{"compound": "Ta", "space_group": "Im-3m", "method": "DFT (PBEsol)", "lattice constant a [Å]": 3.280, "measured": "a = 3.303 Å (293 K, X-ray diffraction)"}
{"compound": "Ca-Si co-doped h-BN-like AlN (8.33% Ca, 8.33% Si of cation sites), constrained to be planar", "system": "+2% biaxial strain relative to the wurtzite phase's (0001) plane, one Al40Ca4Si4N48 SQS cell", "method": "DFT (PBEsol)", "remark": "not checked against measurements", "lattice constant a [Å]": 3.212, "lattice constant c [Å]": 4.355}
{"compound": "zinc indium gallium oxide ZnInGaO4", "space_group": "R3m", "system": "modeled as an ordered crystal", "method": "r2SCAN meta-GGA", "lattice constant a [Å]": 3.317, "lattice constant c [Å]": 25.809}
{"compound": "polar orthorhombic (Pca21) Hf0.25Zr0.75O2 with Ge on 3.12% of the cation sites", "system": "stress-free, one quasi-random Zr24Hf7GeO64 cell", "method": "r2SCAN meta-GGA", "remark": "not checked against measurements", "lattice constant a [Å]": 5.290, "lattice constant b [Å]": 5.052, "lattice constant c [Å]": 5.082}
{"compound": "polar o-Hf0.5Zr0.5O2 co-doped on the cation sublattice with Lu (12.5%) and Nb (12.5%)", "system": "stress-free, Hf12Zr12Lu4Nb4O64 SQS supercell, one configuration", "method": "r2SCAN meta-GGA", "remark": "not checked against measurements", "lattice constant a [Å]": 5.273, "lattice constant b [Å]": 5.054, "lattice constant c [Å]": 5.086}
{"compound": "Al0.67Sc0.33N (wurtzite), Y content 8.33% of cation sites", "system": "(0001)-oriented film at +3% biaxial strain, single Al28Sc16Y4N48 special quasirandom structure", "method": "DFT (PBEsol)", "remark": "not checked against measurements", "lattice constant a [Å]": 3.433, "lattice constant c [Å]": 4.719}
{"compound": "LaNiPO", "space_group": "P4/nmm", "method": "r2SCAN meta-GGA", "lattice constant a [Å]": 4.012, "lattice constant c [Å]": 8.232, "measured": "a = 4.046, c = 8.1 Å (296 K, diffraction)"}
{"compound": "anatase TiO2 with 1 Mg for Ti and 2 interstitial H in 8 formula units", "system": "lowest arrangement found, stress-free, space group P1, the ideal anatase cell's axes a ≤ b", "method": "r²SCAN+rVV10", "remark": "not checked against measurements", "lattice constant a [Å]": 3.767, "lattice constant b [Å]": 3.768, "lattice constant c [Å]": 9.629, "volume per formula unit [Å³]": 34.17, "largest deviation of a cell angle from 90° [degrees]": 0.4}
{"compound": "ZrOs", "space_group": "Pm-3m", "method": "DFT (PBEsol)", "lattice constant a [Å]": 3.247, "measured": "a = 3.263 Å (diffraction)"}
{"compound": "BaAg5 intermetallic", "space_group": "P6/mmm", "method": "r2SCAN meta-GGA", "lattice constant a [Å]": 5.859, "lattice constant c [Å]": 4.580, "measured": "a = 5.803, c = 4.612 Å (diffraction)"}
{"compound": "AlN in the wurtzite structure", "system": "(0001) film, biaxial in-plane strain of 0%", "method": "DFT (PBEsol)", "remark": "not checked against measurements", "lattice constant a [Å]": 3.113, "lattice constant c [Å]": 4.983}
{"compound": "polar orthorhombic (Pca21) HfO2 with Sr on 3.12% of the cation sites and compensating vacancies on 1.56% of the O sites", "system": "(111) film at -2% biaxial strain, one quasi-random Hf31SrO63 cell", "method": "DFT (PBEsol)", "remark": "not checked against measurements", "lattice constant a [Å]": 5.195, "lattice constant b [Å]": 4.988, "lattice constant c [Å]": 5.033}
{"compound": "rock salt Al0.67Sc0.33N with Ge on 18.8% of the cation sites and compensating vacancies on 6.25% of the cation sites", "system": "stress-free, one quasi-random Al20Sc16Ge9N48 cell", "method": "r2SCAN meta-GGA", "remark": "not checked against measurements", "lattice constant a [Å]": 4.262}
{"compound": "Li5In4", "space_group": "P-3m1", "method": "r2SCAN meta-GGA", "lattice constant a [Å]": 4.767, "lattice constant c [Å]": 8.832}
{"compound": "(Ba, F) co-doped rutile TiO2 with 1 Ba replacing Ti and 2 F replacing O in 8 formula units", "system": "minimum-energy arrangement among those tried, cell and ions relaxed to zero stress, Imm2, a ≤ b along the undistorted rutile axes", "method": "r²SCAN+rVV10", "remark": "not checked against measurements; the rutile cell is partly reconstructed", "lattice constant a [Å]": 5.053, "lattice constant b [Å]": 5.053, "lattice constant c [Å]": 2.982, "volume per formula unit [Å³]": 37.19, "largest deviation of a cell angle from 90° [degrees]": 12.4}
{"compound": "ZnO (wurtzite), Mg content 4.17% of cation sites", "system": "stress-free, Zn46Mg2O48 SQS supercell, one configuration", "method": "HSE06 hybrid DFT", "remark": "not checked against measurements", "lattice constant a [Å]": 3.250, "lattice constant c [Å]": 5.217}